{"formula": "Pd4LaGd", "sg": "F-43m", "case": "-1% equibiaxial strain in (001)", "xc": "PET-OMat-S (machine-learned potential)", "volume per atom [Å³/atom]": 19.7}
{"formula": "SiC", "sg": "Cc", "xc": "DFT-LDA", "volume per atom [Å³/atom]": 10.5, "expt.": "SiC (R3m): volume 10.33 Å³/atom (diffraction)"}
{"formula": "Ni3IrSi4", "sg": "Cc", "case": "-0.8% axial strain in the [001] direction", "xc": "r2SCAN meta-GGA", "volume per atom [Å³/atom]": 12.5}
{"formula": "NiPtRuSi6", "sg": "Imm2", "xc": "MACE-MPA-0 (machine-learned potential)", "volume per atom [Å³/atom]": 15.0}
{"formula": "Co2Ni2GeSi3", "sg": "Pm", "case": "+1.6% biaxial strain in the (001) plane", "xc": "WC", "volume per atom [Å³/atom]": 12.3}
{"formula": "RuZrSrBaO6", "sg": "Pmmm", "xc": "MACE-MPA-0 (machine-learned potential)", "volume per atom [Å³/atom]": 14.1}
{"formula": "Si5CGe4", "sg": "I-4m2", "xc": "GFN1-xTB (tight binding)", "volume per atom [Å³/atom]": 20.1}
{"formula": "hexagonal close-packed Ir", "case": "-1% equibiaxial strain in (0001)", "xc": "DFT-LDA", "volume per atom [Å³/atom]": 13.7, "expt.": "unstrained Ir (Fm-3m): volume 14.15 Å³/atom (diffraction)"}
{"formula": "TiZrPbSrO6", "sg": "F-43m", "xc": "DFT (PBE)", "volume per atom [Å³/atom]": 13.4}
{"formula": "In2Ga2SSe3", "sg": "P3m1", "xc": "PBEsol+D3", "volume per atom [Å³/atom]": 25.7}
{"formula": "Ge4SiC3", "sg": "P3m1", "xc": "rev-vdW-DF2", "volume per atom [Å³/atom]": 14.9}
{"formula": "stannite-type SnCdCu2Se4", "case": "at 4 GPa", "xc": "DFT (PBEsol)", "volume per atom [Å³/atom]": 22.8, "expt.": "SnCdCu2Se4 (I-42m) at ambient pressure: volume 24.26 Å³/atom (diffraction)"}
{"formula": "ZnS", "sg": "P63mc", "case": "12 GPa, relaxed from P63mc", "xc": "DFT (PBE)", "volume per atom [Å³/atom]": 18.0, "expt.": "ZnS (4-layer polytype, P63mc) at ambient pressure: volume 19.81 Å³/atom (diffraction)"}
{"formula": "ZrCdO2Br2", "sg": "P4mm", "xc": "PET-OMat-S+D3(BJ) (machine-learned potential)", "volume per atom [Å³/atom]": 18.8}
{"formula": "Nb", "sg": "Im-3m", "xc": "DFT (PBE)", "volume per atom [Å³/atom]": 18.1, "expt.": "volume 17.98 Å³/atom (diffraction)"}
{"formula": "SnSi5", "sg": "P3m1", "xc": "rSCAN", "volume per atom [Å³/atom]": 22.3}
{"formula": "Sr3Nb2TiO9", "sg": "P-3m1", "case": "+0.75% uniaxial strain along [0001]", "xc": "DFT (PBEsol)", "volume per atom [Å³/atom]": 12.6}
{"formula": "ScInAlN3", "sg": "Imm2", "case": "+0.8% uniaxial strain along [001]", "xc": "DFT (PBEsol)", "volume per atom [Å³/atom]": 10.8}
{"formula": "Si2GeP4", "sg": "P21/m", "xc": "DFT (PBE)", "volume per atom [Å³/atom]": 22.5}
{"formula": "wurtzite BeS", "xc": "DFT (PBE)", "volume per atom [Å³/atom]": 14.5}
{"formula": "MoSSe", "sg": "P63mc", "xc": "CHGNet 0.3.0+D3(BJ) (machine-learned potential)", "volume per atom [Å³/atom]": 18.4}
{"formula": "PbVSSe3", "sg": "P3m1", "xc": "PBE+D3(BJ)", "volume per atom [Å³/atom]": 22.1}
{"formula": "MoReO5", "sg": "Cc", "case": "-2% equibiaxial strain in (100)", "xc": "MACE-MPA-0 (machine-learned potential)", "volume per atom [Å³/atom]": 11.8}
{"formula": "bcc Cs", "xc": "PET-OMAD-S (machine-learned potential)", "volume per atom [Å³/atom]": 104.5, "expt.": "volume 110.45 Å³/atom (5 K, diffraction)"}
{"formula": "Zr4HfC2N3", "sg": "R3m", "case": "at 8 GPa", "xc": "DFT (PBE)", "volume per atom [Å³/atom]": 12.1}
{"formula": "orthorhombic FeB4", "xc": "PET-OMAD-S (machine-learned potential)", "volume per atom [Å³/atom]": 7.0, "expt.": "volume 7.28 Å³/atom (diffraction)"}
{"formula": "TiCoCu2", "sg": "Pmmm", "case": "+1.5% uniaxial strain along [100]", "xc": "MACE-MPA-0 (machine-learned potential)", "volume per atom [Å³/atom]": 12.8}
{"formula": "InZn2LiS4", "sg": "I-42m", "case": "at 0.5 GPa", "xc": "CHGNet 0.3.0 (machine-learned potential)", "volume per atom [Å³/atom]": 21.4}
{"formula": "NiPdPtFe", "sg": "Pmmm", "xc": "EAM (force field)", "volume per atom [Å³/atom]": 12.9}
{"formula": "In2Fe4NbTa", "sg": "R-3m", "case": "+2.4% equibiaxial strain in (0001)", "xc": "revPBE", "volume per atom [Å³/atom]": 15.2}
{"formula": "VTa3O10", "sg": "Pm", "case": "at 3 GPa", "xc": "WC", "volume per atom [Å³/atom]": 12.8}
{"formula": "TaTiC2", "sg": "Pmm2", "xc": "DFT (PBE)", "volume per atom [Å³/atom]": 11.3}